Calculated properties

NaB in P63/mmc was studied in PET-OMAD-S (machine-learned potential), where its atomic volume equals 14.9 Å³ per atom.

Experiment gives unstrained Br6K2Re (Fm-3m) a volume of 31.65 Å³/atom (diffraction). Within PBE, antifluorite Br6K2Re (+2.4% biaxial strain parallel to (001)) (remark: not the ground state) is found to have an atomic volume of 34.3 Å³ per atom.

CuRu4Ta2Ti3 in P4mm, #99 was studied in PBE, where its atomic volume equals 15.1 Å³ per atom.

AuBiSe2 in P3m1, #156 (external pressure of 8 GPa) was studied in PET-OMat-S (machine-learned potential), where its atomic volume equals 22.7 Å³ per atom.